Calculated properties

[r²SCAN] beta-BaCu2S2 (remark: without LO-TO splitting): highest-frequency Γ mode without LO–TO splitting = 296 1/cm
[r²SCAN] TlPd2S3 (space group R-3m) (remark: without LO-TO splitting): highest-frequency Γ mode without LO–TO splitting = 320 1/cm
[r²SCAN+rVV10] tetragonal I1 N1 Th1 (space group P4/nmm) (remark: without LO-TO splitting): highest-frequency Γ mode without LO–TO splitting = 571 1/cm
[HSE06+D3] wurtzite GeSi (space group P63mc) (remark: without LO-TO splitting): highest-frequency Γ mode without LO–TO splitting = 432 1/cm [expt.: Si0.5Ge0.5 (diamond-type random alloy, Fd-3m): highest zone-centre phonon 490 cm⁻¹ (film, 300 K, Raman scattering)]
[r²SCAN] KMgBO3 (space group P213) (remark: without LO-TO splitting): highest-frequency Γ mode without LO–TO splitting = 1335 1/cm
[r²SCAN] rhombohedral F6 Li1 Sb1 (space group R-3) (remark: without LO-TO splitting): highest-frequency Γ mode without LO–TO splitting = 644 1/cm
[r²SCAN+rVV10] hexagonal Ba1 Na1 P1 (space group P-62m) (remark: without LO-TO splitting): highest-frequency Γ mode without LO–TO splitting = 215 1/cm
[r²SCAN+rVV10] Cs2ZrSnTe4 (space group P2/c) (remark: without LO-TO splitting): highest-frequency Γ mode without LO–TO splitting = 172 1/cm
[r²SCAN] monoclinic Ba1 O6 Ta1 V1 (space group Pc) (remark: without LO-TO splitting): highest-frequency Γ mode without LO–TO splitting = 876 1/cm
[r²SCAN] tetragonal O3 Sr1 Zr1 (space group P4mm) (remark: without LO-TO splitting): highest-frequency Γ mode without LO–TO splitting = 564 1/cm
[r²SCAN] tetragonal Ba3 Lu2 O5 Te1 (space group P4/mmm) (remark: without LO-TO splitting): highest-frequency Γ mode without LO–TO splitting = 702 1/cm
[r²SCAN] rhombohedral Na1 P1 Sn1 (space group R3m) (remark: without LO-TO splitting): highest-frequency Γ mode without LO–TO splitting = 312 1/cm